HSE06 run on trigonal Li3Ga2N3 (P3m1) finished: V/N = 9.9 Å³/atom
r²SCAN+rVV10 run on Ag2BeSiS4 (Pc) finished: bulk elastic modulus = 77 GPa
r2SCAN run on monoclinic Rh2BiSb(001) slab (P21/m) (remark: on (001), nearest to Rh) finished: Ea(H2(g) dissociative adsorption, r2SCAN) = 0.03 eV
PBEsol run on CoRhGa2 (Fm-3m), (111) surface finished: vacuum work function = 4.61 eV
r²SCAN+rVV10 run on tetragonal In2GeTe (P-4m2) finished: V/N = 32.2 Å³/atom
HSE06 run on orthorhombic Ag2GeS3 (Pnnm) finished: calculated minimum vertical gap between the valence and conduction bands = 2.04 eV, calculated band gap including spin-orbit coupling = 2.03 eV [experimental value: Ag2GeS3 (Cmc21): smallest direct gap = 2.13 eV (powder, UV-vis diffuse reflectance), band gap = 2.04 eV (powder, UV-vis diffuse reflectance)]
r2SCAN run on C54 RuAl2(001) slab finished: surface energy per unit area = 2.07 J m⁻²
r2SCAN run on hexagonal Zr3Ni2Si3 (P-62m) finished: magnetic moment per atom = 0.00 μB/atom
r2SCAN run on orthorhombic ZrRu3Al2(311) slab (Cmmm) finished: r2SCAN-calculated energy of nondissociative adsorption of N2 = -1.28 eV
r2SCAN run on CaNdAlO4 (Cmcm) finished: rigidity modulus = 108 GPa, Young's modulus = 269 GPa
PBEsol run on monoclinic Y4Hf6Ga2N5(203) slab (C2/m) finished: surface energy per unit area = 1.84 J m⁻²
band alignment in G0W0 (on r²SCAN's bands) run on monoclinic GaAsO4(11-1) slab (P21/c) finished: IP (G0W0) = 9.63 eV, EA (G0W0, most stable surface) = 5.82 eV
r²SCAN+rVV10 run on Sm5Ag2Sb (I4/mcm), (100) surface finished: vacuum work function = 3.13 eV
r2SCAN run on hexagonal Fe4GeTe (P-62m) finished: Wulff-averaged surface energy = 0.72 J m⁻², percentage area of the main crystallographic form in the equilibrium habit = 71 %, Wulff shape flatness = 1, equilibrium crystal shape (ECS) elongation = 1.76, particle sphericity from the Wulff construction = 0.87, energy of formation for a particle 5 nanometres in size = 0.160 eV/atom
r2SCAN run on orthorhombic LaInO3 (Pnma), (120) surface finished: surface energy per unit area = 1.31 J m⁻²
G0W0 from r²SCAN (with r²SCAN's spin-orbit coupling added) run on orthorhombic CsAg2VSe3S (Ama2) finished: calculated spin-orbit-corrected G0W0 minimum direct gap = 2.05 eV, calculated G₀W₀+SOC gap difference Eg(direct) − Eg(fundamental) = 0.06 eV
r2SCAN run on monoclinic Ni4VW3O16 (P2) finished: largest local moment = 1.71 μB, saturation magnetization = 0.00 T, modulus of the electron spin polarization P(EF) = 0.00 %, energy of the lowest non-ferromagnetic order relative to the ferromagnetic state = -4 meV per magnetic atom
r2SCAN run on orthorhombic AgInGeS4(001) slab (Pnma) finished: surface energy per unit area = 0.37 J m⁻²
r2SCAN run on SrAu2O4 (I41/a) finished: mass per unit volume = 9.22 g/cm³, decomposition energy ΔEd (compound minus competing phases) = -220 meV atom⁻¹, cohesive energy per atom = 4.10 eV/atom
r²SCAN+rVV10 run on InHF2 (Pnma) finished: magnetic moment per atom = 0.00 μB/atom
r²SCAN+rVV10 run on cubic TiO2(100) slab (Pm-3m) finished: surface energy per unit area = 0.93 J m⁻² [experimental value: TiO2 (rutile, P42/mnm): mean surface energy = 2.2 J/m² (calorimetry)]
r²SCAN+rVV10 run on CsLiGa2Te2S2 (C2/m) finished: ΔHf = -0.95 eV/atom
r2SCAN run on orthorhombic Al2CO(011) slab (Pna21) (remark: may be polar) finished: surface energy per unit area = 2.00 J m⁻²
r2SCAN run on spinel MgMn2O4 (I41/amd) finished: mass per unit volume = 4.33 g/cm³, decomposition energy ΔEd (compound minus competing phases) = -4 meV atom⁻¹, cohesive energy per atom = 5.15 eV/atom
r²SCAN+rVV10 run on chalcopyrite-type BeSiP2(110) slab finished: surface energy per unit area = 1.36 J m⁻²
r²SCAN+rVV10 run on cubic ordered Ge0.25Si0.75C (P-43m) finished: ΔHf = -0.15 eV/atom
r2SCAN run on KMoO3(OH) (P212121) finished: rigidity modulus = 10 GPa, Young's modulus = 25 GPa
r²SCAN+rVV10 run on Bi5Te4Se2Cl2 (R-3m), (0001) surface finished: surface energy per unit area = 0.11 J m⁻²
HSE06 with spin-orbit coupling where it matters, averaged at 300 K, over all directions run on monoclinic Cd2BeTe3 (P21/c) finished: average hole effective mass (HSE06) = 0.65 m_0
r²SCAN+rVV10 run on rhombohedral Ba7Ta6O21 (R-3m) finished: V/N = 14.0 Å³/atom
r2SCAN run on trigonal Fe2Ni7 (P-31m) finished: magnetic moment per atom = 1.19 μB/atom
r²SCAN+rVV10 run on FeSb8(BF4)7F36 (Pm) finished: ΔHf = -2.57 eV/atom